Simulation summary

DFT (r2SCAN) gives Cs₂ZnTiTe₄ (space group I4̄2m) (remark: without LO-TO splitting) a highest phonon wavenumber at q = 0 (without LO–TO splitting) of 269 cm-1.
DFT-PBEsol predicts that NbAs (space group I4₁md) (-1.2% biaxial strain parallel to (100)) (remark: without LO-TO splitting) has a highest phonon wavenumber at q = 0 (without LO–TO splitting) of 278 cm-1. When unstrained NbAs (body-centred tetragonal, non-centrosymmetric (C4v), I41md) is measured, the highest zone-centre phonon is 275 cm⁻¹ (single crystal, 300 K, Raman spectroscopy).